First-principles data

## In2AlP2As (Cm), +2% uniaxial strain along [010], other dimensions held
PBEsol results
remark: without LO-TO splitting
highest zone-center phonon frequency: 405 cm-1

## CoNiAs2 (P-3m1, No. 164), -2.4% axial strain along [11-20] at fixed cross-section
PET-MAD-S 1.6 (machine-learned potential) results
remark: without LO-TO splitting
highest zone-center phonon frequency: 317 cm-1

## Li3Hg (Fm-3m, No. 225)
revPBE results
remark: without LO-TO splitting
highest zone-center phonon frequency: 384 cm-1

## 12R-PbI2 (R-3m, No. 166)
optB88-vdW results
remark: without LO-TO splitting
highest zone-center phonon frequency: 126 cm-1
measured: PbI2 (P-3m1): highest zone-centre phonon 93.97 cm⁻¹ (film, Raman spectroscopy)

## CdCo3O4 (Pm-3m, No. 221)
PBEsol results
remark: not the ground state; without LO-TO splitting
highest zone-center phonon frequency: 564 cm-1

## AlI3, two-dimensional crystal
r2SCAN results
remark: without LO-TO splitting
highest zone-center phonon frequency: 334 cm-1

## RuCo3Si8 (Cmmm, No. 65)
MACE-MPA-0 (machine-learned potential) results
remark: without LO-TO splitting
highest zone-center phonon frequency: 359 cm-1

## CoFe3 (P4/mmm, No. 123)
PBEsol results
remark: without LO-TO splitting
highest zone-center phonon frequency: 288 cm-1

## BaAl2HfO6 (P4/mmm, No. 123), 20 GPa
PET-MAD-S 1.6 (machine-learned potential) results
remark: without LO-TO splitting
highest zone-center phonon frequency: 959 cm-1

## Al4TeSeS2 (P3m1), at 1.5 GPa
r2SCAN+D3(BJ) results
remark: without LO-TO splitting
highest zone-center phonon frequency: 480 cm-1

## MgIn2SnO6 (P-6m2, No. 187)
MACE-MPA-0 (machine-learned potential) results
remark: without LO-TO splitting
highest zone-center phonon frequency: 618 cm-1

## FeSe (P6_3/mmc, No. 194), 3 GPa
PET-OMat-S (machine-learned potential) results
remark: without LO-TO splitting
highest zone-center phonon frequency: 261 cm-1

## GeSiN2 (P3m1)
MACE-MPA-0+D3(BJ) (machine-learned potential) results
remark: without LO-TO splitting
highest zone-center phonon frequency: 728 cm-1

## zinc-blende GaP (F-43m)
PBE results
remark: without LO-TO splitting
highest zone-center phonon frequency: 343 cm-1
measured: highest zone-centre phonon 367.3 cm⁻¹ (zinc blende, 300 K, Raman scattering)

## ordered ScIn0.5Ga0.5O3 (R3, No. 146)
SevenNet-l3i5 (machine-learned potential) results
remark: without LO-TO splitting
highest zone-center phonon frequency: 616 cm-1

## w-BN (P63mc), -1.5% biaxial strain in the (0001) plane
PET-OMat-S (machine-learned potential) results
remark: without LO-TO splitting
highest zone-center phonon frequency: 1139 cm-1
measured: unstrained BN (hexagonal, P63/mmc): highest zone-centre phonon 1370 cm⁻¹ (Lorentz oscillator parameters from literature infrared data)

## rock-salt TiN (Fm-3m, No. 225), -3% [001] uniaxial strain
PET-OMat-S (machine-learned potential) results
remark: without LO-TO splitting
highest zone-center phonon frequency: 573 cm-1

## rock-salt YSe (Fm-3m, No. 225), (001) plane strained biaxially by +1.2%
PBEsol results
remark: without LO-TO splitting
highest zone-center phonon frequency: 218 cm-1

## YSc2AlN4 (Cm, No. 8)
PET-OMAD-S (machine-learned potential) results
remark: without LO-TO splitting
highest zone-center phonon frequency: 652 cm-1

## TiS2 (Pa-3, No. 205)
PBEsol results
remark: without LO-TO splitting
highest zone-center phonon frequency: 321 cm-1

## Au3In2Bi (C2/m, No. 12)
PET-OMAD-S (machine-learned potential) results
remark: without LO-TO splitting
highest zone-center phonon frequency: 134 cm-1

## NbN (Fm-3m, No. 225)
PBEsol results
remark: without LO-TO splitting
highest zone-center phonon frequency: 404 cm-1

## AlBNAs (P-6m2, No. 187)
PET-MAD-S 1.6+D3(BJ) (machine-learned potential) results
remark: without LO-TO splitting
highest zone-center phonon frequency: 950 cm-1

## Pb2F2ClBr (P4mm), +1.5% uniaxial strain along [100]
PBE results
remark: without LO-TO splitting
highest zone-center phonon frequency: 265 cm-1